Computed values

r²SCAN+rVV10 predicts that Ba3NbSbAs2O (Pnma) has a volume per atom of 33.3 Å³ per atom.
r²SCAN gives LaNi2P2 (I4/mmm) a volume per atom of 16.0 Å³ per atom. When it is measured, the volume is 15.47 Å³/atom (diffraction).